Calculated properties

According to rSCAN, LiTiRhPb (F-43m) (remark: doubtful) has a reciprocal of the direction-averaged inverse hole effective mass of 0.879 m₀. According to DFT (PBEsol), LiLaTe<sub>2</sub> (R-3m) has a lowest optical-branch frequency at the BZ center (negative for an imaginary mode) of 90.25 cm-1, an average ε<sub>∞</sub> of 8.790, a mean long-wavelength refractive index of 2.965 and a Δn (n<sub>e</sub> − n<sub>o</sub>) of -0.153. At the TM level, TlPS<sub>2</sub>Se<sub>2</sub> (C2) (at the lattice parameters of InPS<sub>2</sub>Se<sub>2</sub>) shows a calculated E<sub>g</sub> (direct) of 0.996 eV. According to r2SCAN meta-GGA, WFeCoSi (F-43m) has a density of states N(E) averaged over approximately E<sub>F</sub> ± 0.2 eV of 0.449 states/eV per atom, a Fermi velocity averaged over the Fermi surface of 4.261 10⁵ m/s, a near-E<sub>F</sub> spin polarization of 77.96 % and a maximum site-projected spin moment of 1.486 μB. At the DFT (PBEsol) level, BeCd2ZnTe4 (R3m) (+3% biaxial strain in the (0001) plane) shows a lowest optical-branch frequency at the BZ center (negative for an imaginary mode) of 26.86 cm-1. At the DFT-LDA level, PdCoIn<sub>2</sub> (Fm-3m) shows a net magnetic moment μ of 0.09 Bohr magnetons per atom. According to TM, Y<sub>2</sub>RuNiZn (Imm2) has a calculated band gap of 0.00 eV. According to r²SCAN0, MgCd<sub>2</sub>Zn<sub>2</sub>Se<sub>5</sub> (R3m) has a calculated E<sub>g</sub> (direct) of 2.942 eV. At the r²SCAN+SOC level, In<sub>3</sub>GaN<sub>3</sub>Sb (Pm) shows a formation energy per atom of 0.12 eV per atom. At the r2SCAN meta-GGA level, YTaN<sub>2</sub>O (Ima2) shows an electron effective mass m* of 0.54 m₀. According to DFT (PBEsol), CdSbP (I2<sub>1</sub>2<sub>1</sub>2<sub>1</sub>) has an atomic volume of 25.5 Å3/atom. At the DFT (PBEsol) level, Cs<sub>2</sub>PdClBr<sub>3</sub> (Amm2) shows a formation energy per atom of -1.37 eV per atom. At the BEEF-vdW level, Ta<sub>5</sub>Ru (C2/m) (+3% uniaxial deformation along [010]) shows a density of states N(E) averaged over approximately E<sub>F</sub> ± 0.2 eV of 0.706 states/eV per atom, an E<sub>strained</sub> − E<sub>unstrained</sub> of 9.087 meV atom⁻¹ and a stress along the uniaxial loading direction (positive for tension) of 5.717 GPa. At the OFR2 level, VTa (Cmmm) shows a formation energy per atom of 0.09 eV per atom. At the AM05 level, RbK4AgO2Te (P4/mmm) shows an atomic volume of 31.0 Å3/atom. According to r2SCAN meta-GGA, YScV<sub>2</sub>O<sub>8</sub> (I-4) has an atomic volume of 11.1 Å3/atom. At the rVV10 level, Ag<sub>3</sub>AuTeSe (Cm) (remark: doubtful: the cell and its end members may not have kept one structure) shows a mixing enthalpy with respect to P4mm Ag<sub>4</sub>TeSe and P4mm Au<sub>4</sub>TeSe of -14.73 meV atom⁻¹. At the DFT (PBEsol) level, Ca<sub>4</sub>AsP<sub>11</sub> (P1) ((100) in-plane biaxial strain of +2%, no out-of-plane cell relaxation) (remark: without LO-TO splitting) shows a top zone-centre optical mode of 448 cm-1. According to HSE06 hybrid DFT, Ti<sub>3</sub>Mo<sub>2</sub> (R-3m) (biaxially strained by -1% in the (0001) plane) has a density of states N(E) averaged over approximately E<sub>F</sub> ± 0.2 eV of 0.667 states/eV per atom, an E<sub>strained</sub> − E<sub>unstrained</sub> of 3.360 meV atom⁻¹ and an average of the two in-plane principal stresses (tension taken as positive) of -3.573 GPa. At the DFT (PBEsol) level, LuSc<sub>2</sub>N (R-3m) shows a direction-averaged ρλ of 15.46 10⁻¹⁶ Ω m², a resistivity–mean free path product in the basal plane of 16.69 10⁻¹⁶ Ω m², a (ρλ)_c of 13.49 10⁻¹⁶ Ω m², a Voigt-Reuss-Hill Poisson ratio ν<sub>VRH</sub> of 0.295, an isotropic aggregate V<sub>P</sub> of 4.504 km s⁻¹ and a v<sub>t</sub> (polycrystal) of 2.428 km s⁻¹. At the rVV10 level, BaSb2Te4 (R-3m) shows a calculated E<sub>g</sub> (direct) of 0.217 eV. At the HSE06 hybrid DFT level, LaCuIn (P6<sub>3</sub>/mmc) shows a density of states N(E) averaged over approximately E<sub>F</sub> ± 0.2 eV of 0.823 states/eV per atom, a Hill-averaged shear modulus G<sub>H</sub> of 26.14 GPa, an isotropic Young's modulus in the Voigt–Reuss–Hill (VRH) scheme of 67.96 GPa, an elastic stiffness coefficient c<sub>11</sub> of 114.3 GPa, an elastic stiffness coefficient c<sub>12</sub> of 50.14 GPa and an elastic stiffness coefficient c<sub>13</sub> of 39.34 GPa. According to DFT (PBEsol), SrPb<sub>2</sub>Se<sub>3</sub> (P-3m1) (remark: doubtful) has a low-frequency dielectric constant of 44.0. At the DFT (PBEsol) level, ditantalum carbide (Ta<sub>2</sub>C) (P-31m) shows an atomic volume of 13.6 Å3/atom. Experimentally, Ta2C (P-3m1) has a volume of 13.77 Å³/atom (293 K, diffraction). At the r2SCAN meta-GGA level, Ga<sub>2</sub>PSb (Cm) (remark: without LO-TO splitting) shows a top zone-centre optical mode of 356 cm-1. According to PET-OMat-S (machine-learned potential), CaTaN<sub>2</sub> (R-3m) has a bulk modulus K of 189 GPa. According to r²SCAN+SOC, Al<sub>4</sub>Se<sub>3</sub>STe<sub>2</sub> (C2) has a calculated E<sub>g</sub> (direct) of 1.362 eV. According to DD-RSH-CAM, Sn<sub>2</sub>ZrF<sub>8</sub> (C2/m) (biaxially strained by -1.2% in the (001) plane) has a calculated E<sub>g</sub> (direct) of 6.789 eV. At the DFT (PBEsol) level, LaSnSbSe<sub>6</sub> (P312) shows an elastic stiffness coefficient c<sub>33</sub> of 62.91 GPa, an elastic stiffness coefficient c<sub>44</sub> of 17.08 GPa, a Voigt-Reuss-Hill Poisson ratio ν<sub>VRH</sub> of 0.397, an isotropic aggregate V<sub>P</sub> of 3.502 km s⁻¹, a v<sub>t</sub> (polycrystal) of 1.448 km s⁻¹ and an elastic-constant Debye temperature T<sub>D</sub> of 159.5 K. According to HSE06 hybrid DFT, YScCu (I4mm) (remark: without LO-TO splitting) has a top zone-centre optical mode of 203 cm-1. According to r2SCAN meta-GGA, AgLaRu<sub>2</sub>Ge<sub>2</sub> (P4mm) (remark: doubtful) has a phonon-limited basal-plane resistivity at 300 K of 50.95 uOhm cm, a 300 K lattice-scattering resistivity along c of 176.1 uOhm cm, a dimensionless electron–phonon coupling λ<sub>el</sub>-ph of 0.283 and a mean free path of electrons at 300 K of 6.479 nm. At the DFT-LDA level, CdZn<sub>3</sub>O<sub>4</sub> (P-4m2) (remark: without LO-TO splitting) shows a top zone-centre optical mode of 541 cm-1.